Compound	Space group	Case	observed	Functional	Result
TaSnS4	#10	freestanding sheet, 1 layer	-	optB88-vdW	cleaving energy 0.44 J/m²
thallium tetrafluoroaluminate	#140	-	-	RPBE	theoretical largest gap near E_F 4.417 eV; theoretical occupied-unoccupied gap 4.417 eV
VNbN2	#36	(110) face, 11.8 Å film	-	DFT (PBEsol)	mean distance to the closest neighbouring atom 2.072 Å; film thickness (nucleus to nucleus) 10.75 Å; minimum interatomic distance 2.021 Å
CrTi3ZrN5	#107	-	-	DFT (PBEsol)	lattice constant a 3.032 Å; c 21.24 Å; density ρ 6.069 g cm⁻³; mean distance to the closest neighbouring atom 2.056 Å; minimum interatomic distance 2.001 Å
wurtzite zinc telluride	#186	-	ZnTe (P63mc): band gap 2.3 eV (nanostructure, micro-photoluminescence of single nanowires at room temperature)	DFT (PBEsol)	theoretical largest gap near E_F 1.271 eV; theoretical occupied-unoccupied gap 1.271 eV
ordered Ge0.1Si0.9	#8	Si_{i}⁰, 30-atom cell	-	mBJ	theoretical largest gap near E_F 0.943 eV; theoretical occupied-unoccupied gap 0.000 eV
inverse perovskite Ba3PbO	Pm-3m	-	-	MACE-MPA-0 (machine-learned potential)	ΔE_f -1.40 eV atom⁻¹
SiGe2S6	C2	-	-	DFT (r2SCAN)	average electron effective mass 0.55 m_e
InAlNSb	#156	In_{Sb}⁰, 36-atom cell	-	DFT (PBEsol)	average outward relaxation of the first-neighbor shell around the defect 0.001 Å; displacement d_max of the most displaced host atom 0.132 Å
ordered PbTe0.75S0.25	#221	-	-	PET-OMat-S (machine-learned potential)	V/N 33.6 Å³ per atom
ordered InP0.5Sb0.5	#166	(11-20) face, 8.0 Å film	-	DFT (r2SCAN)	electronic density of states near the Fermi level (within about 0.2 eV) 0.392 states/eV per atom
HgZnO2	P3m1	(11-20) surface, 3.4 Å film	-	PBE0+D3(BJ)	IP 7.38 eV
L12 AgAu3	-	Pd_{Ag}, 1 in 8	-	DFT (PBEsol)	ΔE_sub -0.13 eV
RuNbO4	#65	(100) face, 9.7 Å film	-	DFT (PBE)	work function φ 4.68 eV
SiO2	Cc	(010) surface, 13.2 Å film	SiO2 (amorphous): ionisation energy 9.4 eV	PBE+D3(BJ)	IP 6.54 eV
NaI	Fm-3m	neutral Na vacancy, 32-atom cell, Na-rich	-	DFT (r2SCAN)	formation energy E_f 4.08 eV